First-principles data

[hybrid DFT (HSE06)] beta-brass (ZnCu): formation enthalpy = -0.1 eV atom⁻¹; vs observed: formation enthalpy = -23 kJ/mol
[BLYP] Al2Mn3Si3O12 in Ia-3d, no. 230: formation enthalpy = -2.5 eV atom⁻¹; vs observed: formation enthalpy = -5686.9 kJ/mol (spessartine, 298 K)
[BEEF-vdW, with its ensemble's spread] Ruddlesden-Popper Sr2TiO4 in I4/mmm: formation enthalpy = -3.1 eV atom⁻¹; vs observed: formation enthalpy = -2287.4 kJ/mol, or -3.3868 eV/atom (298 K)
[DFT (r2SCAN)] marcasite-type OsSb2: formation enthalpy = -0.1 eV atom⁻¹; vs observed: formation enthalpy = -22.2 kJ/mol (powder, high-temperature direct synthesis calorimetry)
[hybrid DFT (HSE06)] wurtzite-stannite CdLi2GeS4: formation enthalpy = -1.0 eV atom⁻¹
[DFT (r2SCAN)] schreibersite (Fe3P): formation enthalpy = -0.3 eV atom⁻¹; vs observed: formation enthalpy = -39 kcal/mol (298 K)
[hybrid DFT (HSE06)] rock-salt NaF in Fm-3m, no. 225: formation enthalpy = -2.8 eV atom⁻¹; vs observed: formation enthalpy = -136 kcal/mol (NaCl type, 298 K)
[vdW-DF-cx] W10O29 in P2/m, no. 10: formation enthalpy = -2.2 eV atom⁻¹; vs observed: formation enthalpy = -16200 kJ/mol for W20O58 (monoclinic)
[RPBE] Fe4O5 in Cmcm, no. 63: formation enthalpy = -1.0 eV atom⁻¹
[hybrid DFT (HSE06)] GdSi in Pnma, no. 62: formation enthalpy = -0.8 eV atom⁻¹
[DFT (r2SCAN)] jadarite (LiNaHSiB3O8): formation enthalpy = -2.5 eV atom⁻¹
[r2SCAN-L] rutile MgF2: formation enthalpy = -3.7 eV atom⁻¹; vs observed: formation enthalpy = -1124.2 kJ/mol (298 K)
[r2SCAN-L] CsSbSe2 in P21/c, no. 14: formation enthalpy = -0.8 eV atom⁻¹
[optB86b-vdW] CrB-type NiZr: formation enthalpy = -0.5 eV atom⁻¹; vs observed: formation enthalpy = -101 kJ/mol, or -0.523 eV per atom (give or take 0.016, by direct synthesis calorimetry)
[DFT (LDA)] As2O5 in P212121: formation enthalpy = -1.4 eV atom⁻¹; vs observed: formation enthalpy = -924.9 kJ/mol
[revPBE] scheelite-type HfGeO4: formation enthalpy = -2.4 eV atom⁻¹
[hybrid DFT (HSE06)] FeB-type TiSi in Pnma, no. 62: formation enthalpy = -0.8 eV atom⁻¹; vs observed: formation enthalpy = -39.2 kcal/mol (orthorhombic)
[PBE0] stannite Cu2ZnGeSe4 in I-42m: formation enthalpy = -0.5 eV atom⁻¹
[SCAN] D023 Al3Hf: formation enthalpy = -0.4 eV atom⁻¹; vs observed: formation enthalpy = -148 kJ/mol, or -0.3835 eV/atom (powder, 300 K, high-temperature direct drop calorimetry)
[MACE-MPA-0 (a learned potential that was trained on PBE), at its own relaxed structure and not DFT's] PdGa in P213: formation enthalpy = -0.7 eV atom⁻¹; vs observed: formation enthalpy = -143.2 kJ/mol (powder, direct synthesis calorimetry)
[vdW-DF3-opt2] CaGeO3 perovskite in Pnma, no. 62: formation enthalpy = -2.5 eV atom⁻¹; vs observed: CaGeO3 (P-1): formation enthalpy = -1280 kJ/mol (298 K, thermochemical tables)
[r2SCAN+U] delafossite CoPdO2 in R-3m: formation enthalpy = -1.0 eV atom⁻¹
[DFT (PBE)] TaCl4 in C2/m, no. 12: formation enthalpy = -1.4 eV atom⁻¹; vs observed: formation enthalpy = -705 kJ/mol (monoclinic, 298 K)
[AM05] CuLa3GeSe7 in P63, no. 173: formation enthalpy = -1.4 eV atom⁻¹